{"formula": "Cu3Au-type Ni3Mn", "experimental value": "a = 3.59 Å (295 K)", "xc": "GGA-PBEsol", "lattice parameter a [Å]": 3.504, "ρ [g/cm³]": 8.913, "mean distance to the closest neighbouring atom [Å]": 2.478, "minimum distance from Ni to its nearest neighbors [Å]": 2.478, "distance from Ni to its farthest first-shell neighbor [Å]": 2.478}
{"formula": "CsCl-type BePd", "xc": "GGA-PBEsol", "N(E) within ~0.2 eV of EF [states/eV per atom]": 0.402, "Fermi velocity averaged over the Fermi surface [10⁵ m/s]": 5.680, "orientationally averaged unscreened plasma frequency [eV]": 7.080, "⟨ρλ⟩ (orientational average) [10⁻¹⁶ Ω m²]": 7.810}
{"formula": "AlB4N3P2", "sg": "Cm, monoclinic", "xc": "PBE0@PBE", "calculated minimum direct band gap [eV]": 3.011}
{"formula": "rock-salt sodium chloride", "experimental value": "band gap 8.5 eV (rock-salt, approximate)", "xc": "GW (G₀W₀@PBE)", "calculated VBM–CBM gap [eV]": 8.2}
{"formula": "Be3ZnO4", "sg": "Amm2, orthorhombic", "xc": "HSE06@PBE", "calculated minimum direct band gap [eV]": 5.463}
{"formula": "Bi2Sb2Se3Te3", "sg": "Cm, monoclinic", "case": "uniaxial strain ε = -3% along [010]", "xc": "PBE+D3(BJ)", "strain energy Es [meV/atom]": 4.916, "longitudinal stress in uniaxial tension (+) or compression (−) [GPa]": -1.778}
{"formula": "InGaP2", "sg": "P-4m2, tetragonal", "case": "keeping the InGaAs2 lattice", "xc": "PET-OMAD-S (machine-learned potential)", "wavenumber of the lowest-lying optical phonon at the Brillouin zone centre (negative if imaginary) [1/cm]": 81.31}
{"formula": "IrPd3Si4", "sg": "Pm", "xc": "GGA-PBE", "ρ [g/cm³]": 8.663, "mean distance to the closest neighbouring atom [Å]": 2.434, "lattice parameter a [Å]": 5.604, "b lattice parameter [Å]": 3.463, "unit cell dimension c [Å]": 6.162, "lattice angle β of the conventional cell [deg]": 90.28}
{"formula": "CuGeVO4", "sg": "Cmcm, orthorhombic", "xc": "PBE+U", "maximum spin magnetic moment on a single atom [μ_B]": 1.940}
{"formula": "MoPtNi", "sg": "Imm2, orthorhombic", "xc": "MACE-MPA-0 (machine-learned potential)", "Voigt–Reuss–Hill shear modulus [GPa]": 122.3, "VRH Young's modulus [GPa]": 320.4, "ν (Hill average)": 0.310, "longitudinal sound speed in the polycrystalline material [km/s]": 5.675, "transverse elastic wave velocity in the polycrystal [km/s]": 2.976, "θD from elastic constants [K]": 410.9}
{"formula": "MoS3", "sg": "Pm-3m", "xc": "GGA-PBEsol", "atomic volume [A^3/atom]": 25}
{"formula": "InGa3Te4", "sg": "P3m1, trigonal", "xc": "PBE+D3(BJ)", "wavenumber of the lowest-lying optical phonon at the Brillouin zone centre (negative if imaginary) [1/cm]": 20.49}
{"formula": "Al3P2As", "sg": "P3m1, trigonal", "case": "uniaxial strain ε = -0.5% along [0001]", "xc": "PBE+D3(BJ)", "strain energy Es [meV/atom]": 0.240, "longitudinal stress in uniaxial tension (+) or compression (−) [GPa]": -0.731}
{"formula": "YPb3", "sg": "Pm-3m, cubic", "xc": "r²SCAN", "remark": "doubtful", "N(E) within ~0.2 eV of EF [states/eV per atom]": 0.558, "Fermi velocity averaged over the Fermi surface [10⁵ m/s]": 6.868}
{"formula": "In3GaAs4", "sg": "R3m, rhombohedral", "case": "+1.6% biaxial strain parallel to (0001), zero out-of-plane strain", "xc": "MACE-MPA-0 (machine-learned potential)", "remark": "without LO-TO splitting", "highest-frequency Γ mode without LO–TO splitting [1/cm]": 224}
{"formula": "Cd5Hg2SeTe6", "sg": "Imm2", "case": "+1% biaxial strain in the (001) plane", "xc": "r²SCAN", "calculated minimum direct band gap [eV]": 0.564}
{"formula": "HgZnGaBi2", "sg": "P2/m", "xc": "GGA-PBEsol", "remark": "doubtful: it includes the strain energy of another functional's geometry", "formation enthalpy [eV per atom]": 0.3}
{"formula": "vanadium nitride (VN)", "sg": "Fm-3m, cubic", "case": "under an applied pressure of 10 GPa", "experimental value": "VN (NaCl type, Fm-3m) at ambient pressure: a = 4.136 Å; VN (rocksalt, Fm-3m) at ambient pressure: density 6.04 g/cm³ (X-ray density)", "xc": "GGA-PBEsol", "lattice parameter a [Å]": 4.037, "ρ [g/cm³]": 6.559, "mean distance to the closest neighbouring atom [Å]": 2.018, "⟨d⟩ from the V site to its 6 NNs [Å]": 2.018}
{"formula": "ω-niobium", "sg": "P6/mmm, hexagonal", "xc": "r²SCAN", "remark": "doubtful: the average over energy may be far from the value at the Fermi level itself, and can even change the other way", "N(E) within ~0.2 eV of EF [states/eV per atom]": 0.929}
{"formula": "MoReSe4", "sg": "P-6m2, hexagonal", "xc": "LDA (VWN)", "N(E) within ~0.2 eV of EF [states/eV per atom]": 0.555}
{"formula": "InScAl2O6", "sg": "Imm2, orthorhombic", "xc": "mBJ", "calculated minimum direct band gap [eV]": 4.343}
{"formula": "SnHfSi2O8", "sg": "Imm2, orthorhombic", "case": "+1.6% biaxial strain parallel to (001), zero out-of-plane strain", "xc": "GGA-PBEsol", "calculated minimum direct band gap [eV]": 2.638}
{"formula": "copper indium oxide (CuInO2)", "sg": "P3m1, trigonal", "xc": "GGA-PBEsol", "N(E) within ~0.2 eV of EF [states/eV per atom]": 0.423, "Fermi velocity averaged over the Fermi surface [10⁵ m/s]": 1.964}
{"formula": "cesium strontium fluoride (CsSrF3)", "sg": "Pm-3m, cubic", "xc": "RPBE+D3", "CBM effective mass [mₑ]": 0.47}